We ran r²SCAN+rVV10 on tetragonal Ho4In3 (I4/mmm, tetragonal) (remark: 4f moments left out) and found that its net magnetization is 0.19 Bohr magnetons per atom.
We ran HSE06 on orthorhombic BaTiO3 and found that its average volume per atom is 12.9 Å³ per atom. In the lab, BaTiO3 (Amm2) shows a volume of 12.85 Å³/atom (diffraction).
We ran r2SCAN on monoclinic Zn2HfO4 (C2/m, monoclinic) and found that its bulk modulus B0 is 111 GPa.
When rhombohedral ZnScGaO4 (R3m, rhombohedral) is calculated with HSE06, the calculated direct band gap is 4.21 eV.
We ran a search for surface states (r²SCAN) on tetragonal Be2GeSiP4 (I-4, tetragonal) and found that its calculated intrusion of empty surface bands into the bulk gap is 0.32 eV, its calculated extent of occupied surface states into the band gap is 0.00 eV and its calculated portion of the bandgap spanned by surface states is 0.32 eV.
We ran the study of a defect (r²SCAN+rVV10, against HSE06's band edges) on substitutional As on the Se site (As_Se) in rhombohedral Zn2TeSe (R3m, rhombohedral) and found that its mid-gap defect formation energy in the most favourable chemical-potential limit is -0.05 eV and its formation energy of the defect on its preferred site (Fermi level at midgap, most favourable chemical potentials) is -0.05 eV.
We ran r²SCAN+U on tetragonal Ca2MnF6 (I4/mmm, tetragonal) and found that its net magnetization is 0.00 Bohr magnetons per atom.
We ran r²SCAN+rVV10 on orthorhombic Mn5B6 (Cmmm, orthorhombic) and found that its formation energy is -0.44 eV atom⁻¹.
We ran r2SCAN on a neutral Ni vacancy in CoNi7 (Fm-3m) and found that its ΔM_tot per vacancy is -0.11 Bohr magnetons.
We ran r2SCAN on tetragonal Fe8Zn (I4/mmm, tetragonal) and found that its maximum atomic magnetic moment μ_max is 2.81 Bohr magnetons, its spontaneous magnetization is 2.29 T, its abs((N_↑ − N_↓)/(N_↑ + N_↓)) at EF is 50 % and its energy of the lowest non-ferromagnetic order relative to the ferromagnetic state is 232 meV per magnetic atom.
When Sc2GaC (P63/mmc) is calculated with HSE06, the calculated electronic band gap is 0.00 eV.
We ran r2SCAN on monoclinic Ag2CdSiO4 (Pc, monoclinic) and found that its net magnetization is 0.00 Bohr magnetons per atom.
We ran r²SCAN+rVV10 on the (10-14) facet of rhombohedral HgZnS2 (R3m, rhombohedral) and found that its surface formation energy is 0.52 J m⁻².
We ran r2SCAN on the (015) facet of orthorhombic Ba3Pt4As4 (Immm, orthorhombic) and found that its surface formation energy is 0.49 J m⁻².
When the (112) facet of D022 HfAl3 (I4/mmm, tetragonal) is calculated with r2SCAN, the work function Φ is 4.05 eV.
When rhombohedral Bi2MnTe4 (R-3m, rhombohedral) is calculated with rev-vdW-DF2, the theoretical density is 7.38 g/cm3 and the E_hull (compound itself excluded from the hull) is 39 meV/atom.
When tetragonal HfCoAs (P4/nmm, tetragonal) is calculated with r2SCAN, the shear modulus G is 90 GPa and the Young's modulus E is 232 GPa.
When cubic Al31Sn (Pm-3m, cubic) is calculated with r2SCAN, the formation energy is 0.03 eV atom⁻¹.
When ZrW2O8 (P-3m1) is calculated with optB86b-vdW, the net magnetization is 0.00 Bohr magnetons per atom.
When wolframite-type NiMoO4 is calculated with r2SCAN, the net magnetization is 0.00 Bohr magnetons per atom.
When orthorhombic Zn3SeS2 (Imm2, orthorhombic) is calculated with r2SCAN, the bulk modulus B0 is 74 GPa.
When tetragonal K2BaSnTe4 (I-42m, tetragonal) is calculated with r²SCAN+rVV10, the average volume per atom is 36.8 Å³ per atom.
When Cu2Ga2Se3S (C2) is calculated with the study of doping limits (r²SCAN, against HSE06's band edges), the p-type pinning level E_pin − E_VBM is -0.31 eV, the E_CBM − E_pin for n-type doping is 0.50 eV and the min(n-type doping limit below CBM, p-type doping limit above VBM) is -0.31 eV.
We ran r2SCAN on P at an interstitial site (P_i) in rhombohedral Zr3N (R-3c, rhombohedral) and found that its Eb of one added P atom is 1.43 eV, its V(host + one P atom) − V(host) is 14.3 Å3 and its ΔM_tot of the cell on adding one P atom is 0.00 Bohr magnetons.